First-principles data

formula & symmetry & case & theory & remark & atomic volume [A^3/atom] & measured \\
\hline
monoclinic KO3Cl & P21/m & - & DFT (LDA) & - & 16 & volume = 17.05 Å³/atom (diffraction) \\
Pb2SeTe & P4/mmm, tetragonal & at p = 1.5 GPa & DFT-PBEsol & - & 30 & - \\
alpha′-CoFe & - & - & EAM (force field) & - & 11 & volume = 11.66 Å³/atom (diffraction) \\
tungsten sulfide selenide (WSeS) & P-6m2, hexagonal & - & GFN1-xTB (tight binding) & - & 18 & - \\
GST-124 (GeSb2Te4) & I-4m2, tetragonal & - & DFT (LDA) & - & 30 & - \\
HfZr2O6 & I4/mmm & - & DFT-PBEsol & - & 11 & - \\
Pt2NiCu9 & P4/mmm & -1% biaxial strain in the (110) plane & DFT (LDA) & - & 11 & - \\
HgCl & I41/amd & - & DFT-PBE & doubtful: it relaxed to a cell whose proportions differ from the given one's by over 8% & 31 & HgCl (I4/mmm): volume = 27.35 Å³/atom (diffraction) \\
cadmium mercury zinc telluride Cd2Hg3ZnTe6 & P3m1, trigonal & P3m1 ordering, 20% unlike pairs & Stillinger-Weber (force field) & - & 33 & - \\
Ga2PAs & P3m1, trigonal & at p = 3 GPa & DFT-r2SCAN & - & 21 & - \\
W3Al & Immm & - & DFT-PBE & - & 16 & - \\
Cd2AsCl & R3m & - & PET-OMAD-S (machine-learned potential) & - & 29 & - \\
tantalum bromide Ta2Br & C2/m, monoclinic & - & SevenNet-l3i5 (machine-learned potential) & - & 20 & - \\
GeBi2SeTe3 & Imm2 & - & PET-OMat-S (machine-learned potential) & - & 35 & - \\
Pb2Si3C3Sn2 & R3m, rhombohedral & - & DFT (LDA) & - & 18 & - \\
magnesium cadmium zinc oxide Mg2CdZnO4 & P3m1, trigonal & P3m1 ordering, 10% unlike pairs & DFT-PBE & - & 13 & - \\
tantalum niobium nitride Ta2NbN3 & Imm2, orthorhombic & - & DFT-PBEsol & - & 11 & - \\
In4SnSiO10 & Amm2, orthorhombic & - & DFT (LDA) & - & 13 & - \\
terbium rhodium silicide TbRhSi3 & I4mm, tetragonal & (001) plane strained biaxially by +0.75% & CHGNet 0.3.0 (machine-learned potential) & - & 17 & - \\
AuCu I & - & (001) plane strained biaxially by +2% & DFT-PBE & - & 15 & unstrained AuCu (P4/mmm): volume = 14.39 Å³/atom (diffraction) \\
intermetallic Ca3In & Fm-3m, cubic & - & WC & - & 31 & - \\
hafnium zirconium nitride Hf3Zr2N5 & C2/m, monoclinic & - & DFT-PBE & - & 12 & - \\
ScPb2NbO6 & Pmm2 & -1.6% uniaxial strain along [010] & DFT (LDA) & - & 13 & - \\
Hf2Pt2S7Se & Cm, monoclinic & - & DFT-PBE & - & 22 & - \\
marcasite FeTe2 & Pnnm & -3% uniaxial strain along [010] & DFT-PBE & - & 21 & unstrained FeTe2 (Pnnm): volume = 21.44 Å³/atom (diffraction) \\
Al4PAsSb2 & I-4 & - & MACE-MPA-0 (machine-learned potential) & - & 25 & - \\
Ag2NiInF7 & Imma & - & PBE+U & - & 15 & - \\
CuLi2Sn & Fm-3m & - & DFT (LDA) & - & 14 & CuLi2Sn (F-43m): volume = 15.49 Å³/atom (diffraction) \\
intermetallic Sr2Ag5Zn5 & P6mm, hexagonal & (0001) plane strained biaxially by +1% & DFT-PBE & - & 21 & - \\
potassium lithium niobium oxide KLiNb2O6 & R32, rhombohedral & - & DFT-PBEsol & - & 12 & - \\
zirconium titanium oxide ZrTi3O8 & P2/m, monoclinic & - & DFT-PBE & - & 11 & - \\
Ag2ClBr & R-3m, rhombohedral & - & GFN1-xTB (tight binding) & - & 23 & - \\